When the point defect In_Sn (site 1 of 2) in rhombohedral CdZnSn2O6 in R3, no. 146 (substituted fraction x = 1/8) is calculated with GGA-PBEsol, the largest spin moment on one atom is 0.072 μB.
Experiment gives LiCrS2 (P-3m1) an ordered moment of 2.26 μB (powder, for Cr, neutron diffraction). When LiCrS2 in C2/m is calculated with GGA-PBEsol, the largest spin moment on one atom is 2.524 μB.
When Mn3O4 (I41/amd) is measured, the ordered moment is 3.78 μB (hausmannite, for Mn, 29 K, tetrahedral A site). We ran GGA-PBE on tetragonal spinel Mn3O4 (remark: not the ground state) and found that its largest spin moment on one atom is 3.781 μB.
When a neutral Ti-on-Sr antisite in cubic SrTiO3 in Pm-3m (40-atom cell) is calculated with GGA-PBE, the largest spin moment on one atom is 1.307 μB.
Measurements on Mn2V2O7 (alpha, triclinic, P-1) find an ordered moment of 5.19 μB (single crystal, for Mn, 4 K, single-crystal neutron diffraction refinement). We ran r²SCAN on β-Mn2V2O7 in C2/m and found that its largest spin moment on one atom is 3.975 μB.
In experiments on NaCrSe2 (R-3m), the ordered moment is 2.3 μB (for Cr, neutron diffraction). We ran LDA on NaCrSe2 in R-3m and found that its largest spin moment on one atom is 3.371 μB.
We ran r²SCAN on double perovskite Ba2LiOsO6 and found that its largest spin moment on one atom is 0.716 μB.
When the point defect Ca_La in rhombohedral Sr2LaRuO6 in R-3, no. 148 (substituted fraction x = 1/4) is calculated with r2SCAN+D3(BJ) (remark: not the ground state), the largest spin moment on one atom is 1.498 μB.
We ran GGA-PBE on CaCuF4 in I4/mcm and found that its largest spin moment on one atom is 0.716 μB.
When the neutral point defect Ga_As (site 2 of 4) in monoclinic ordered Al0.5Ga0.5As in Cm, no. 8 (periodic cell with 32 atoms) is calculated with LDA, the largest spin moment on one atom is 0.009 μB.
We ran HSE03 on the point defect Sb_Mo (site 2 of 2) in monoclinic WMoS2Se2 in Pm, no. 6 (substituted fraction x = 1/4) and found that its largest spin moment on one atom is 0.273 μB.
As measured, BaMn2Sb2 (I4/mmm) has an ordered moment of 3.83 μB (tetragonal ThCr2Si2-type, single crystal, for Mn, 6 K, single-crystal neutron diffraction). When tetragonal BaMn2Sb2 in I4/mmm, no. 139 is calculated with r²SCAN, the largest spin moment on one atom is 4.154 μB.
When the (1 1 1) surface of L12 Pd3Fe (thickness t = 4.4 Å) is calculated with GGA-PBEsol, the largest spin moment on one atom is 3.263 μB.
We ran GGA-PBEsol on the point defect N_O (3-fold site) in orthorhombic ordered Sn0.5Si0.5O2 in Cmmm, no. 65 (substituted fraction x = 1/16) (remark: doubtful) and found that its largest spin moment on one atom is 0.267 μB.
When the (11-20) surface of rhombohedral KGdO2 in R-3m, no. 166 (thickness t = 3.5 Å) is calculated with GGA-PBEsol, the largest spin moment on one atom is 6.763 μB.
When cubic Ba2TiMnO6 in Fm-3m, no. 225 is calculated with GGA-PBEsol (remark: not the ground state), the largest spin moment on one atom is 2.586 μB.
We ran optB88-vdW on a free-standing 2D crystal of BiI3-type VBr3 (2L) and found that its largest spin moment on one atom is 1.985 μB.
When Suzuki-type Li6VCl8 is calculated with mBJ, the largest spin moment on one atom is 2.662 μB.
When a free-standing 2D crystal of rhombohedral GeCrTe3 in R-3, no. 148 (2L) is calculated with LDA, the largest spin moment on one atom is 3.456 μB.
When the point defect Sc_Mo (site 2 of 3) in orthorhombic ordered W0.25Mo0.75S2 in Pmm2, no. 25 (substituted fraction x = 1/6) is calculated with optB88-vdW, the largest spin moment on one atom is 0.196 μB.
We ran HSE06 on VF3 in R-3c and found that its largest spin moment on one atom is 1.871 μB.
We ran GGA-PBE on the neutral point defect V_F (3-fold site) in monoclinic LiCoF4 in P21/c, no. 14 (periodic cell with 36 atoms) (remark: not the ground state) and found that its largest spin moment on one atom is 2.903 μB.
We ran RPBE on O substituting for F in rutile MnF2 in P42/mnm (1 in 16) and found that its largest spin moment on one atom is 4.584 μB.
We ran LDA on NiAs-type MnSe in P63/mmc and found that its largest spin moment on one atom is 4.151 μB.